DFT results

At the rVV10 level, C4H4N8O2 [P21/c, monoclinic] (uniaxial strain ∥ [001]: -2.4%) shows a V/N of 10 Å3/atom. In the lab, unstrained C4H4N8O2 (P21/c) shows a volume of 10.03 Å³/atom (153 K, diffraction).
At the r2SCAN level, Mn3Fe3PtNi [P4mm, tetragonal] shows a calculated VBM–CBM gap of 0.0 eV.
According to PBEsol, gamma-magnesium dihydride [Pbcn, orthorhombic] (uniaxial strain ∥ [010]: +0.8%) has a reciprocal of the direction-averaged inverse hole effective mass of 1.115 m_e, an elastic strain energy of 0.108 meV per atom and a uniaxial stress (tension positive) of 0.559 GPa.
According to BEEF-vdW, Fe3Au5 [P2/m, monoclinic] (remark: not the ground state; doubtful: it includes the strain energy of another functional's geometry) has an E_f of 0.3 eV per atom.
At the MACE-MPA-0+D3(BJ) (machine-learned potential) level, InSiS3 [P-31m] (+1% uniaxial strain along [1-100]) shows a V/N of 22 Å3/atom.
At the LC-ωPBE level, RbKNaAs [P63mc, hexagonal] shows a calculated VBM–CBM gap of 4.7 eV.
According to PBEsol, AuInTeSe [P4mm, tetragonal] has a mass density of 9.031 g/cm^3, an average nearest-neighbour interatomic distance of 2.761 Å, a lattice constant a of 4.086 Å, a lattice parameter c of 11.41 Å and an average distance from the Te site to its 6 nearest neighbors of 2.909 Å.
At the PBEsol level, LaBiO4 [C2/c, monoclinic] (+1% strain along [010], no Poisson relaxation) shows an elastic strain energy of 0.554 meV per atom and a uniaxial stress (tension positive) of 1.601 GPa.